Simulation summary

compound & symmetry & case & method & remark & result & expt. \\
\hline
PtS₂ (platinum sulfide) & P3̄m1, #164 & - & rev-vdW-DF2 & - & lowest optical phonon at the zone centre (negative if imaginary) 295.1 cm⁻¹ & - \\
Bi₂RuFeO₆ (bismuth ruthenium iron oxide) & R3, #146 & - & MACE-MPA-0 (machine-learned potential) & not the ground state; without LO-TO splitting & highest zone-center phonon frequency 394 cm⁻¹ & - \\
TaHf2NbGe4 & Pmmm & - & r2SCAN & - & volume 18 Å³ per atom & - \\
Ru4HfZrSi4 & P4/mmm & - & BLYP & - & computed band gap 0.0 eV & - \\
Hf2N2S & Immm & - & revPBE & - & volume 17 Å³ per atom & - \\
Cl1 H1 Li2 O1 & Pnma, #62 & - & PBEsol & - & lattice constant a 9.649 Å; lattice constant b 5.410 Å; lattice constant c 5.544 Å; density 1.523 g/cm³; mean distance to the nearest neighbour 1.612 Å & - \\
Hf3Zr3CN5 & Cm & +1% uniaxial strain along [100] & PBE & - & computed band gap 0.0 eV & - \\
lonsdaleite (C) & P6₃/mmc, #194 & pressure: 6 GPa & PBE0@PBE & - & computed smallest direct gap 7.011 eV & C (diamond, Fd-3m) at ambient pressure: smallest direct gap = 7.2 eV (298 K) \\
Mn-Co compound MnCo₂ & P3̄m1, #164 & pressure: 5 GPa & PET-OMAD-S (machine-learned potential) & without LO-TO splitting & highest zone-center phonon frequency 332 cm⁻¹ & - \\
ZrO2 & P42/nmc & -2% biaxial strain in the (001) plane & vdW-DF-cx & - & energy relative to the unstrained cell 16.40 meV/atom; mean in-plane stress, positive in tension -12.02 GPa & - \\
MgCd₂S₃ (magnesium cadmium sulfide) & P6₃mc, #186 & pressure: 6 GPa & LDA & - & computed smallest direct gap 1.584 eV & - \\
CsSrF₃ (cesium strontium fluoride) & Pm3̄m, #221 & - & PET-OMat-S+D3(BJ) (machine-learned potential) & without LO-TO splitting & highest zone-center phonon frequency 342 cm⁻¹ & - \\
wurtzite InAs & P6₃mc, #186 & - & PBE+D3 & without LO-TO splitting & highest zone-center phonon frequency 209 cm⁻¹ & InAs (P63mc): highest zone-centre phonon = 217.2 cm⁻¹ (nanostructure, 78 K, Raman scattering) \\
Al2 C1 S1 & R3̄m, #166 & ε_[11̄00] = +1%, uniaxial & SevenNet-l3i5 (machine-learned potential) & - & volume 13 Å³ per atom & - \\
B1 PbS & - & ε_biax = +1% in the (001) plane, all other strains zero & PET-OMat-S (machine-learned potential) & - & lowest optical phonon at the zone centre (negative if imaginary) -25.37 cm⁻¹ & - \\
TiGe (titanium germanide) & F4̄3m, #216 & - & optB88-vdW & - & computed smallest direct gap 0.265 eV & - \\